| Formula | Space group | Case | experimental value | Theory | Remark | Result |
|---|---|---|---|---|---|---|
| Mo8Al7FeO24 | Pm | - | - | r²SCAN+U | - | shear modulus 60 GPa; Young's modulus 154 GPa |
| AlZrPt2(11-20) surface | P6_3/mmc | - | - | PBEsol | - | surface energy 2.09 J/m2 |
| Zn3Ni8MnN3 | Pmma | - | - | r2SCAN | - | largest atomic moment 2.90 μB; magnetisation 0.00 T; size of the spin polarisation at Fermi level 0.00 %; lead of parallel spins over the best other order -36 meV per magnetic atom |
| GaZn2AgTe4 | I-42m | - | - | r2SCAN | - | net moment 0.00 μB/atom |
| Pd8AuZn2 | C2/m | - | - | r2SCAN | - | volume 14.8 Å³/atom |
| GaZn10LiGe8Se16S12 | C2 | - | - | r²SCAN+rVV10 | - | bulk modulus 43 GPa |
| Mo2Li2O7(021) surface | C2/c | - | - | r²SCAN+U+rVV10 | - | surface energy 0.42 J/m2 |
| Mg2BeZn3P4 | P-3m1 | - | - | r2SCAN | - | volume 16.6 Å³/atom |
| TiPr2N3(010) surface | C2/c | - | - | r2SCAN | - | work function 2.33 eV |
| Ni3Fe2 | C2/m | hydrogen interstitial (H(i)) | - | r2SCAN | in a cell of 15 atoms | binding energy of one added H atom -0.19 eV; volume that one added H atom takes up 2.2 Å³ |
| Ir15Os4Mo5 | P-6m2 | - | - | r2SCAN | - | density 19.92 g/cm³; energy above competing phases 25 meV/atom; cohesive energy 7.25 eV/atom; states at Fermi level 0.57 per eV per atom |
| AlZnZrGe | I-4m2 | - | - | r2SCAN | - | energy of formation -0.43 eV/atom |
| TiAl2NiO6 | R3 | - | - | r²SCAN+U | - | bulk modulus 232 GPa |
| half-Heusler NiScSb | F-43m | - | band gap = 0.38 eV (Arrhenius fit of resistivity) | r²SCAN+rVV10 | - | calculated band gap 0.35 eV |
| AlB2-type ScB2 | P6/mmm | - | bulk modulus = 196 GPa (powder, high-pressure X-ray diffraction) | r2SCAN | - | bulk modulus 196 GPa |
| TlCoWTa | I4/mmm | - | - | r2SCAN | - | energy of formation 0.05 eV/atom |